compound  symmetry  experiment  theory  calculated energy band gap [eV]
CaSiTeO6  P312  -  TASK  5.00
tetragonal ordered Ga0.25Al0.75Sb  I-42m  -  HSE06 hybrid DFT  1.46
InSbSe3  C2/m  InSbSe3 (α, orthorhombic): band gap 1.1 eV  HSE06 hybrid DFT  1.24
hexagonal CrN  P63/mmc  -  HSE06 hybrid DFT  2.46
tetragonal ScRu4Ge4  I4/mmm  -  r2SCAN meta-GGA  0.00
monoclinic Sr2La3Nb3O14  C2  -  HSE06 hybrid DFT  4.26
monoclinic Ag2PdO3  Cm  -  HSE06 hybrid DFT  1.40
InTa2O4F3  P4mm  -  r2SCAN meta-GGA  1.60
monoclinic MgWO4  C2/m  MgWO4 (P2/c): optical gap 4.17 eV (at an unstated temperature, by ultraviolet–visible spectroscopy, on a sample made by solid-state reaction)  r2SCANh  5.03
trigonal KInW2O8  P-3m1  -  HSE06 hybrid DFT  6.28
Ni3Hf7S14  P-3  -  r2SCAN meta-GGA  0.00
tetragonal KAcS2  I41/amd  -  r2SCAN+rVV10  2.92
trigonal ZrSeS  P3m1  ZrSeS (P-3m1): band gap 1.46 eV (single crystal, n-type, approximate)  HSE06 hybrid DFT  1.32
tetragonal Cu2ZnO2  I4/mmm  -  DD-r2SCANH with spin-orbit coupling  3.28
hexagonal CsSnSb  P63mc  -  r2SCAN+rVV10  0.46
orthorhombic BeB2C2  Pmmn  -  HSE06 hybrid DFT  1.10